Computed values

Task: estimate the a learned potential, at 300 K with vibrations, on a structure that the potential relaxed and DFT didn't result for Zr5BBi3 (P63/mcm).
Answer: MLIP atomic volume at room temperature with phonon contributions 20.84 Å³/atom

Task: estimate the HSE06+D3 result for Ge2TeI2 (R-3m).
Answer: signed distance to the hull of all other phases (positive above) 27 meV atom⁻¹

Q: What does r2SCAN+rVV10 give for SnCsICl2 (P4/mbm)?
A: The magnetic moment is 0.0 Bohr magnetons per atom.

Q: What does r²SCAN give for LiNa2Br3 (P-3m1)?
A: The thermal pressure coefficient at room temperature (r2SCAN) is 3.26 MPa/K and the adiabatic temperature rise per unit pressure at room temperature from r2SCAN is 25.1 K/GPa.

Q: What does r2SCAN+rVV10 give for Ru4LaCaSi4 (P4/mmm)?
A: The heat of formation is -0.9 eV per atom.

Task: estimate the r2SCAN+rVV10 result for AlKAs2 (P42/ncm).
Answer: electric field gradient Vzz at the As site 27.65 10²¹ V/m², EFG asymmetry parameter η at As 0.21, ν_NQR(⁷⁵As) 104.75 MHz and arsenic-75 nuclear quadrupole coupling 207.93 MHz

Task: estimate the r²SCAN result for LaCs2I3Br2 (Cmcm) (remark: without LO-TO splitting).
Answer: highest Γ-point phonon frequency 148 cm^-1

Task: estimate the Boltzmann equation in r2SCAN result for PtSe (P42/mmc).
Answer: κl,avg at room temperature (r²SCAN) 38.3 W m-1 K-1

Q: What does r²SCAN give for Cu2Li5Si2 (P-3m1)?
A: The heat of formation is -0.3 eV per atom.

Q: What does rev-vdW-DF2 give for Bi2Pb3O3 (P21/m)?
A: The volume is 25 Å³/atom.

Task: estimate the an independent-particle absorption spectrum (r2SCAN+rVV10, shifted to HSE06's gap) result for BeCs2GeSe4 (Fddd).
Answer: Δn(589 nm) 0.169, refractive index at a wavelength of 589 nm 2.18 and computed absorption onset relative to the band gap 0.32 eV

Task: estimate the r2SCAN+rVV10 result for Ca2SbI (R-3m) (remark: without LO-TO splitting).
Answer: highest Γ-point phonon frequency 210 cm^-1

Task: estimate the an independent-particle absorption spectrum (r2SCAN+rVV10, shifted to HSE06's gap) result for GaAsO4 (P21/c).
Answer: Δn(589 nm) 0.066, refractive index at a wavelength of 589 nm 2.00 and computed absorption onset relative to the band gap 0.71 eV

Q: What does r²SCAN give for Ni4CaB4 (P42/nmc)?
A: The heat of formation is -0.3 eV per atom.

Task: estimate the r2SCAN, of the electrons alone result for IrBr3 (C2/m).
Answer: birefringence Δn 0.405 and refractive index (RI) 2.338

Task: estimate the GGA-PBEsol result for Th3GeC2 (P63/mmc).
Answer: computed VBM–CBM gap 0.0 eV

Task: estimate the r2SCAN+rVV10 result for Zn2Ba2I (P63/mmc).
Answer: volume 34 Å³/atom

Task: estimate the r²SCAN result for Ni4La3Ge2 (P-62m).
Answer: magnetic moment 0.0 Bohr magnetons per atom

Q: What does r2SCAN+rVV10, from the optical spectrum give for TaGa3Si2N4 (P-6m2)?
A: The plasma frequency of the conduction electrons is 6.94 eV.

Task: estimate the r2SCAN+rVV10 result for Ba2O3H3I (P-62m).
Answer: volume 17 Å³/atom

Task: estimate the r2SCAN+rVV10 result for Ba4O3Cl2 (P-62m).
Answer: computed VBM–CBM gap 1.6 eV

Task: estimate the r2SCAN, for one domain at 0 K result for rhombohedral KIO3.
Answer: absolute c-axis piezoelectric strain coefficient d33 63.4 pC/N

Task: estimate the r²SCAN result for ThLiCsTe3 (Cmcm).
Answer: magnetic moment 0.0 Bohr magnetons per atom

Task: estimate the rev-vdW-DF2 result for LiBrO3·H2O (P1).
Answer: density 2.78 g cm⁻³

Task: estimate the r2SCAN+U result for spinel Cr2CoO4.
Answer: volume 10 Å³/atom
When Cr2CoO4 (Fd-3m) is measured, the volume is 10.34 Å³/atom (diffraction).

Task: estimate the r2SCAN, of the electrons alone, at long wavelengths result for TlCl (Pm-3m).
Answer: refractive index (RI) 2.221 and birefringence Δn 0.000
Experiment gives TlCl (Pm-3m) a refractive index of 2.247 (cubic, at 589 nm).

Task: estimate the r2SCAN, from the optical spectrum result for Al4CaNa (F-43m).
Answer: plasma frequency of the conduction electrons 6.48 eV

Q: What does r2SCAN+rVV10 give for Au2PtK3 (Cmcm)?
A: The volume is 32 Å³/atom.

Task: estimate the r2SCAN, for the best-conducting or the mean polarisation result for Ti3HfCN3 (Pm-3m) (remark: above a zero of ε1 at 2.31 eV that is too damped to count).
Answer: lowest plasmon excitation energy (polarization-averaged or polarized along the best-conducting direction) 15.34 eV

Q: What does r²SCAN give for CaZrB2O6 (R-3)?
A: The mean effective mass m* of the heavier charge carrier is 2.37 m0 and the average effective mass m* of the heavier charge carrier relative to that of the lighter one is 1.08.

Q: What does r²SCAN give for Cu2HfSi2 (I4/mmm)?
A: The density is 8.57 g cm⁻³ and the total density of states (TDOS) at EF is 0.17 per eV per atom.

Q: What does r²SCAN give for Pd4La3 (R-3)?
A: The magnetic moment is 0.0 Bohr magnetons per atom.